DFT results

When the Sn₄SbTe₂ (0001) surface [R3̄m] is calculated with r²SCAN, the γ_surf is 0.07 J m-2.
We ran r²SCAN+rVV10 on PbSbTeSeI [R-3m] and found that its mean atomic volume is 33.7 A^3/atom.
We ran r²SCAN on CoIr₂ [P3̄m1] and found that its shear modulus is 183 GPa and its E-modulus is 459 GPa.
We ran r²SCAN on the Li₄Rh₄Pd₄Pt₄Ge₃Si₃ (100) surface [C2/m] and found that its ΔE_ads of undissociated CO₂ at the r²SCAN level is -0.33 eV.
When SnSe2 [Fd-3m] is calculated with r²SCAN+rVV10, the mean atomic volume is 26.7 A^3/atom. As measured, SnSe2 (P-3m1) has a volume of 25.64 Å³/atom (diffraction).
When SrNb₂Se₄ [Pbcm] is calculated with HSE, the computed minimum direct energy gap is 1.20 eV and the computed energy gap including spin-orbit interaction is 1.07 eV.
When KSc₅Ir₄Ag₂ [P4/mmm] is calculated with r²SCAN, the net spin moment is 0.00 μB per atom.
We ran GGA-PBEsol on the CoNiSi₂ (102̄) surface [P2₁] (ISPIN = 1) and found that its WF is 4.87 eV.